Ca2TiPtO6 (space group C2/m), -0.5% biaxial strain in the (010) plane; DFT-PBEsol; volume 11.0 Å³/atom
Al2NP (space group R3m, no. 160), -0.75% uniaxial strain along [0001]; DFT-PBE; volume 15.2 Å³/atom
SrZn13 (space group Fm-3c), -1% biaxial strain in the (001) plane; DFT-PBEsol; density 7.288 g/cm³; mean distance to the nearest neighbour 2.567 Å; shortest distance from Zn to its first shell of neighbours 2.490 Å; longest distance from Zn to its first shell of neighbours 2.912 Å; strain normal to the (001) plane 0.481 %
C2NbV (space group R-3m, no. 166); DFT-r2SCAN; volume 10.1 Å³/atom
ordered WS1.75Se0.25 (space group Pm, no. 6), +1% uniaxial strain along [010], other dimensions held; PBE+D3(BJ) (remark: doubtful); mean electron mass 0.64 m_e
CoTe (space group P63/mmc, no. 194); DFT-PBE; density of states at the Fermi level 0.854 states/eV per atom
Al2LaLuO6 (space group P-3m1, no. 164); DFT-PBE; volume 12.7 Å³/atom
Bi2O3 (space group Fd-3m, no. 227); rev-vdW-DF2; calculated band gap 2.37 eV; vs experimental value: Bi2O3 (phase not stated): band gap 2.8 eV (300 K, direct)
CaH4Sn (space group P-6m2, no. 187); PET-MAD-S 1.6 (machine-learned potential) (remark: doubtful: it relaxed to a cell whose proportions differ from the given one's by over 8%); volume 11.1 Å³/atom
AlB2-type B2Ho, +2% biaxial strain in the (0001) plane, other dimensions held; DFT-PBE; net moment 1.26 μB/atom; vs experimental value: unstrained B2Ho (P6/mmm): saturation moment per atom 3.003 μB (single crystal, 2 K, SQUID magnetization at 5 T along the easy axis)
MoSSe3V (space group P3m1, no. 156), at 1 GPa; DFT-HSE06; largest spin moment on one atom 1.117 μB
O6Sc2SnZn (space group P-6m2, no. 187); RPBE; mean electron mass 0.53 m_e